DFT results

Calculations on rhombohedral Ba2STe [R-3m] ((0001)-plane biaxial strain: -0.75%) with PBEsol+D3 yield a volume of 35.7 Å3/atom.
With LDA, we obtain for rhombohedral PbCdTe2 [R-3m] a volume of 29.2 Å3/atom.
With LDA, we obtain for monoclinic Ge2Bi2S5 [Cm] a volume of 23.5 Å3/atom.
With PBEsol, we obtain for monoclinic TiWTaC3 [C2] a volume of 10.3 Å3/atom.
Calculations on tetragonal HfZrTiN3 [I4mm] with MACE-MPA-0 (machine-learned potential) yield a volume of 11.3 Å3/atom.
With PBE, we obtain for orthorhombic HfZr2GeO8 [Pmm2] a volume of 11.3 Å3/atom.
In the lab, HgTi3 (Pm-3m) shows a volume of 18.07 Å³/atom (diffraction). Calculations on cubic HgTi3 [Pm-3m] with PBE yield a volume of 17.7 Å3/atom.
With PBE+D3(BJ), we obtain for cubic KZn2 [Fd-3m] a volume of 23.0 Å3/atom.
Calculations on Fe2Ni [I4/mmm] (at 4.5 GPa) with r2SCAN yield a volume of 11.2 Å3/atom.
With PBEsol, we obtain for rhombohedral Si4GeSn3 [R3m] ((0001)-plane biaxial strain: -1.6%) a volume of 24.7 Å3/atom.
Calculations on orthorhombic Hf2WTaO8 [Cmmm] with PET-OMat-S (machine-learned potential) yield a volume of 12.7 Å3/atom.
With PBE, we obtain for orthorhombic In5P4As [Imm2] (-1.5% uniaxial strain parallel to [010]) a volume of 26.9 Å3/atom.
With PBE, we obtain for tetragonal HfTa [I4_1/amd] a volume of 20.0 Å3/atom.
With PET-MAD-S 1.6 (machine-learned potential), we obtain for Cd4SSe2Te [P3m1] (P3m1 order with 30% unlike pairs) a volume of 29.4 Å3/atom.
Calculations on trigonal Zn4SSe2Te [P3m1] ((0001)-plane biaxial strain: +2.4%) with Stillinger-Weber (force field) yield a volume of 24.3 Å3/atom.
With r2SCAN+D3(BJ), we obtain for hexagonal WSSe [P-6m2] ((0001)-plane biaxial strain: +0.8%) a volume of 19.4 Å3/atom.